crystal; symmetry; system; method; volume [Å³ per atom]; observed
CoB; #62; (100)-plane biaxial strain: -0.75%; DFT-r2SCAN; 7.5; unstrained CoB (Pnma): volume = 7.86 Å³/atom (diffraction)
TiZrHfSiSe8; #82; -; MACE-MPA-0+D3(BJ) (machine-learned potential); 22.0; -